[r²SCAN] Ca₄Bi₆O₁₃ in Amm2: a-axis length = 7.230 Å, cell parameter along the b axis = 17.47 Å, c = 5.935 Å, volumetric mass density = 7.185 g/cm³, mean nearest-neighbor separation = 2.149 Å [experimental value: a = 7.206 Å (X-ray diffraction, on the paper's own axes)]